Calculated properties

GeSb2Se4 (space group R-3m, rhombohedral) by r2SCAN => cell volume per atom 24.3 Å3/atom
half-Heusler NiSiTi by PBEsol => cell volume per atom 14.0 Å3/atom [observed: NiSiTi (Pnma): volume 13.19 Å³/atom (diffraction)]